Calculated properties

Pt10SiGe (P-1) by HSE12 → average volume per atom 15.2 Å^3/atom
SrZn5 (P6/mmm) by HSE06 → average volume per atom 20.3 Å^3/atom; vs expt.: SrZn5 (Pnma): volume 19.59 Å³/atom (diffraction)
GaAl2As3 (C222) by PET-OMAD-S (machine-learned potential) → average volume per atom 22.9 Å^3/atom
Ga7AlN5As3 (P3m1), -4.5% biaxial strain in the (0001) plane by HSE06 → average volume per atom 14.0 Å^3/atom
PbTa2O6 (P4/mmm) by r2SCAN+rVV10 → average volume per atom 13.8 Å^3/atom
BaZnBiF (P4/nmm) by r2SCAN+D3(BJ) → average volume per atom 24.6 Å^3/atom
ordered HfSi0.5Ge0.5O4 (I-4m2) by rVV10 → average volume per atom 11.5 Å^3/atom
MgPbS2 (P63mc) by r2SCAN+rVV10+SOC → average volume per atom 25.4 Å^3/atom
Au2AgIn (I4/mmm) by PET-OMat-S (machine-learned potential) → average volume per atom 18.9 Å^3/atom
CaBeZnTe3 (P3m1) by HSE12s → average volume per atom 30.8 Å^3/atom
VHfNbC3 (P-3m1) by r2SCAN+SOC → average volume per atom 10.9 Å^3/atom
InGa2Al3Se3S3 (P31m) by PET-MAD-S 1.6+D3(BJ) (machine-learned potential) → average volume per atom 23.6 Å^3/atom